DFT (LDA) run on As3BiCd6 (No. 166) finished: average volume per atom = 25 Å^3/atom
PBE+D3(BJ) run on O8Te2Zr (No. 164) finished: average volume per atom = 17 Å^3/atom
DFT (PBE) run on SiSn (No. 15) finished: average volume per atom = 27 Å^3/atom
MACE-MPA-0 (machine-learned potential) run on titanium mercury oxide (Ti2HgO2) (No. 99) finished: average volume per atom = 19 Å^3/atom
DFT (PBEsol) run on cubic zinc sulphide, uniaxial strain ∥ [111]: +2% finished: average volume per atom = 19 Å^3/atom; vs expt.: unstrained ZnS (F-43m): volume 19.84 Å³/atom (diffraction)
DFT (PBEsol) run on CMoNZr (No. 164), +3% (0001) biaxial strain finished: average volume per atom = 12 Å^3/atom
DFT (PBE) run on Cr5Te8 (P-3m1), at 2 GPa finished: average volume per atom = 24 Å^3/atom
DFT (LDA) run on full-Heusler MnNi2Sn finished: average volume per atom = 13 Å^3/atom; vs expt.: volume 13.91 Å³/atom (diffraction)
DFT (PBE) run on Cu3Au-type MnNi3, -1.5% (001) biaxial strain finished: average volume per atom = 11 Å^3/atom; vs expt.: unstrained MnNi3 (Pm-3m): volume 11.60 Å³/atom (diffraction)
DFT (PBEsol) run on C2Ge2NbSi3 (No. 156), P = 2 GPa finished: average volume per atom = 14 Å^3/atom
PET-OMat-S (machine-learned potential) run on tungsten molybdenum nitride (WMoN2) (No. 164), uniaxial strain ∥ [1-100]: -1.5% finished: average volume per atom = 10 Å^3/atom
DFT (PBE) run on GeO8SiSn2 (No. 65) finished: average volume per atom = 11 Å^3/atom
PBE+D3(BJ) run on CS2Ti2 (No. 139), +0.5% (001) biaxial strain finished: average volume per atom = 17 Å^3/atom
SevenNet-0+D3(BJ) (machine-learned potential) run on copper scandium gallium oxide (Cu2ScGaO4) (No. 164) finished: average volume per atom = 12 Å^3/atom
PET-OMAD-S (machine-learned potential) run on xenotime-type lutetium phosphate finished: average volume per atom = 12 Å^3/atom; vs expt.: volume 11.44 Å³/atom (298 K, diffraction)
DFT (PBEsol) run on barium lead zirconium oxide (BaPbZr2O6) (No. 107) finished: average volume per atom = 15 Å^3/atom